Simulation summary

| formula | space group | case | method | remark | result | experiment |
|---|---|---|---|---|---|---|
| HgS | P3121 | - | PBEsol | - | mass density 9.377 g/cm3; average nearest-neighbor distance ⟨dNN⟩ 2.655 Å; cell parameter a 3.874 Å; c-axis length 9.511 Å; minimum distance from Hg to any other atom 2.655 Å | density 8.1 g/cm³ (alpha, 298 K), a = 4.146, c = 9.497 Å (cinnabar) |
| tetragonal barium orthogermanate (Ba2GeO4) | I4/mmm | - | r2SCAN | - | mass density 6.567 g/cm3; average nearest-neighbor distance ⟨dNN⟩ 2.156 Å; cell parameter a 3.993 Å; c-axis length 13.05 Å; mean distance between the germanium site and the 6 closest atoms 1.956 Å | Ba2GeO4 (orthorhombic, Pnma): density 5.71 g/cm³ |
| SrAgTeF | P4/nmm | - | PBEsol | doubtful | mass density 6.500 g/cm3; c-axis length 9.465 Å | c = 9.595 Å |
| bcc hafnium | - | - | PBEsol | - | mass density 13.97 g/cm3; average nearest-neighbor distance ⟨dNN⟩ 3.020 Å; cell parameter a 3.487 Å; minimum distance from Hf to any other atom 3.020 Å | density 12.61 g/cm³ (bcc, 2273 K), a = 3.62 Å (β, cubic, high-temperature phase) |
| tetragonal Ca1 Mg1 S2 | P4/mmm | - | PBEsol | - | mass density 2.653 g/cm3; average nearest-neighbor distance ⟨dNN⟩ 2.719 Å; mean bond length at the Ca site for 6-fold coordination 2.719 Å; mean bond length at the Mg site for 6-fold coordination 2.719 Å | - |
| tetragonal Al2 N1 | I4_1/amd | - | PBEsol | - | mass density 3.293 g/cm3; average nearest-neighbor distance ⟨dNN⟩ 1.959 Å; cell parameter a 4.245 Å; c-axis length 7.607 Å; mean distance between the aluminum site and the 3 closest atoms 2.069 Å | - |
| tetragonal N4 Ta1 Ti2 Zr1 | P4mm | - | PBEsol | - | mass density 8.550 g/cm3; average nearest-neighbor distance ⟨dNN⟩ 2.102 Å; cell parameter a 3.079 Å; c-axis length 8.685 Å; mean distance between the tantalum site and the 6 closest atoms 2.185 Å | - |
| HfAl2 | P6/mmm | - | PBEsol | - | mass density 7.450 g/cm3; average nearest-neighbor distance ⟨dNN⟩ 2.691 Å; cell parameter a 4.415 Å; c-axis length 3.069 Å; mean distance between the aluminum site and the 3 closest atoms 2.549 Å | HfAl2 (P63/mmc): density 7.532 g/cm³ (X-ray) |
| cubic Al4 Co1 Ru3 | Im-3m | - | PBEsol | - | mass density 7.634 g/cm3; average nearest-neighbor distance ⟨dNN⟩ 2.551 Å; cell parameter a 5.892 Å; mean bond length at the Ru site for 8-fold coordination 2.551 Å; mean bond length at the Co site for 8-fold coordination 2.551 Å | - |
| cubic zirconium nitride | - | - | PBEsol | - | mass density 7.399 g/cm3; average nearest-neighbor distance ⟨dNN⟩ 2.277 Å; cell parameter a 4.554 Å; mean distance between the zirconium site and the 6 closest atoms 2.277 Å | density 7.09 g/cm³ (cubic, 298 K), a = 4.577 Å (fcc) |
| hexagonal ordered Nb0.5Ta0.5Co3 | P-6m2 | - | PBEsol | - | mass density 11.28 g/cm3; average nearest-neighbor distance ⟨dNN⟩ 2.451 Å; cell parameter a 5.102 Å; c-axis length 4.097 Å; mean distance between the tantalum site and the 12 closest atoms 2.561 Å | - |
| hexagonal Ge1 Mg1 Y1 | P6_3/mmc | - | r2SCAN | - | mass density 4.772 g/cm3; average nearest-neighbor distance ⟨dNN⟩ 2.840 Å; cell parameter a 4.616 Å; c-axis length 7.010 Å; mean distance between the magnesium site and the 3 closest atoms 2.665 Å | - |
| L12 PdCu3 | Pm-3m | +1.6% (001) biaxial strain | PBEsol | - | mass density 10.03 g/cm3; average nearest-neighbor distance ⟨dNN⟩ 2.575 Å; shortest Cu nearest-neighbour distance 2.575 Å; longest Cu bond length in the first coordination shell 2.625 Å; out-of-plane strain normal to (001) -2.286 % | - |
| tetragonal Hf1 N4 V3 | P4/mmm | - | PBEsol | - | mass density 8.584 g/cm3; average nearest-neighbor distance ⟨dNN⟩ 2.016 Å; cell parameter a 2.985 Å; c-axis length 8.410 Å; mean distance between the vanadium site and the 6 closest atoms 2.100 Å | - |
| hexagonal Cd1 Ge1 Sr1 | P-6m2 | - | PBEsol | - | mass density 5.599 g/cm3; average nearest-neighbor distance ⟨dNN⟩ 2.895 Å; cell parameter a 4.515 Å; c-axis length 4.580 Å; mean distance between the cadmium site and the 3 closest atoms 2.607 Å | - |
| HfTiB2 | P4/mmm | - | PBEsol | - | mass density 8.174 g/cm3; average nearest-neighbor distance ⟨dNN⟩ 2.322 Å; cell parameter a 3.293 Å; c-axis length 4.645 Å; mean distance between the boron site and the 6 closest atoms 2.327 Å | - |
| zincblende aluminum arsenide | - | uniaxially strained by +0.8% along [001] | PBEsol | - | mass density 3.682 g/cm3; average nearest-neighbor distance ⟨dNN⟩ 2.462 Å; shortest As nearest-neighbour distance 2.462 Å; longest As bond length in the first coordination shell 2.462 Å; mean ε_trans -0.265 % | unstrained AlAs (zincblende, F-43m): density 3.76 g/cm³ (calculated from lattice parameter) |
| orthorhombic Pt1 Ru3 | Pmmm | - | PBEsol | - | mass density 15.05 g/cm3; average nearest-neighbor distance ⟨dNN⟩ 2.625 Å; cell parameter a 2.680 Å; lattice parameter b 3.808 Å; c-axis length 5.385 Å; mean distance between the ruthenium site and the 12 closest atoms 2.682 Å | - |
| tetragonal C2 Ta1 Zr1 | P4/nmm | - | PBEsol | - | mass density 10.45 g/cm3; average nearest-neighbor distance ⟨dNN⟩ 2.220 Å; cell parameter a 3.216 Å; c-axis length 9.098 Å; mean distance between the zirconium site and the 6 closest atoms 2.298 Å | - |
| trigonal C1 Hf2 N2 V1 | P3m1 | - | PBEsol | - | mass density 11.61 g/cm3; average nearest-neighbor distance ⟨dNN⟩ 2.169 Å; cell parameter a 3.143 Å; c-axis length 7.489 Å; mean distance between the vanadium site and the 6 closest atoms 2.146 Å | - |
| trigonal Ba1 Ca2 Sb2 | P-3m1 | - | PBEsol | - | mass density 4.069 g/cm3; average nearest-neighbor distance ⟨dNN⟩ 3.212 Å; cell parameter a 5.145 Å; c-axis length 8.207 Å; mean distance between the calcium site and the 4 closest atoms 3.138 Å | - |
| CsCl-type IrAl | - | - | PBEsol | - | mass density 13.63 g/cm3; average nearest-neighbor distance ⟨dNN⟩ 2.589 Å; cell parameter a 2.989 Å; mean distance between the iridium site and the 8 closest atoms 2.589 Å | density 13.709 g/cm³ (X-ray), a = 2.988 Å (polycrystal, X-ray diffraction) |
| hexagonal N2 Nb1 Zr1 | P-6m2 | - | PBEsol | - | mass density 7.970 g/cm3; average nearest-neighbor distance ⟨dNN⟩ 2.215 Å; cell parameter a 3.042 Å; c-axis length 5.516 Å; mean distance between the zirconium site and the 6 closest atoms 2.269 Å | - |
| tetragonal Al4 Cu1 Ru1 | I422 | - | r2SCAN | - | mass density 4.979 g/cm3; average nearest-neighbor distance ⟨dNN⟩ 2.538 Å; cell parameter a 5.940 Å; c-axis length 5.152 Å; mean distance between the ruthenium site and the 10 closest atoms 2.545 Å | - |